hexagonal KZnP [No. 194], start: r²SCAN
functional: GW (G0W0@r2SCAN)
calculated E$_g$: 1.90 eV

monoclinic Hg$_2$Cd$_3$O$_4$(OH)Cl [No. 12]
functional: G0W0 with spin-orbit coupling
calculated E$_g$: 2.69 eV

orthorhombic-I HfO2 [Pbca]
functional: HSE06
calculated E$_g$: 5.96 eV
experiment: HfO2 (phase not stated): band gap 5.6 eV

Dy8Si8O27 [P2/m]
functional: HSE06
remark: 4f levels left out
calculated E$_g$: 5.34 eV

orthorhombic PtMo$_{17}$S$_{36}$ [No. 38]
functional: HSE06+D3
calculated E$_g$: 0.61 eV

monoclinic MgSb$_6$ [No. 12]
functional: r2SCAN+rVV10
calculated E$_g$: 0.21 eV

monoclinic Ga$_{15}$TcON$_{15}$ [No. 8]
functional: HSEsol
calculated E$_g$: 1.09 eV

SrZnTe2 [Pnma]
functional: r2SCAN+rVV10
calculated E$_g$: 1.59 eV

alpha-strontium metatantalate, start: r²SCAN
functional: GW (G0W0@r2SCAN)
calculated E$_g$: 5.28 eV
experiment: band gap 4.4 eV (orthorhombic)

Na23AuSi12O36 [P1]
functional: HSE06
calculated E$_g$: 4.83 eV

tetragonal Ni$_3$MnO$_4$ [No. 139]
functional: r2SCAN+U
calculated E$_g$: 1.75 eV

cubic strontium dioxide [No. 205]
functional: HSE06
calculated E$_g$: 5.18 eV

orthorhombic GaAl$_2$N$_3$ [No. 36]
functional: HSE06
calculated E$_g$: 4.82 eV
experiment: GaAl2N3 (alloy, P63mc): band gap 4.87 eV (film, optical transmittance and reflectance)

tetragonal ZnBe$_4$Te$_5$ [No. 82]
functional: HSE06 with spin-orbit coupling
calculated E$_g$: 2.44 eV

monoclinic TiSi$_5$O$_{12}$ [No. 5]
functional: r2SCAN
calculated E$_g$: 4.99 eV

orthorhombic strontium orthogermanate [No. 62]
functional: r2SCAN
calculated E$_g$: 4.60 eV

trigonal TiRu$_3$Al$_2$ [No. 164]
functional: r2SCAN
calculated E$_g$: 0.00 eV

Bi2Si3O9 [P63/m]
functional: HSE06
calculated E$_g$: 5.09 eV

tetragonal Ta$_2$Sb [No. 129]
functional: r2SCAN+rVV10
calculated E$_g$: 0.00 eV

orthorhombic Cs$_2$Au$_2$SnS$_4$ [No. 70]
functional: HSE06
calculated E$_g$: 3.00 eV

orthorhombic Ti$_{13}$W$_2$O$_{32}$ [No. 69]
functional: r2SCAN+rVV10
calculated E$_g$: 2.30 eV

rhombohedral CdZn$_4$Te$_5$ [No. 160]
functional: HSE06
calculated E$_g$: 1.90 eV

LaY2In3O9 [Pnma]
functional: HSE06
calculated E$_g$: 4.28 eV

triclinic GaNb$_7$S$_{16}$ [No. 1], ISPIN = 1
functional: r2SCAN+rVV10
calculated E$_g$: 0.00 eV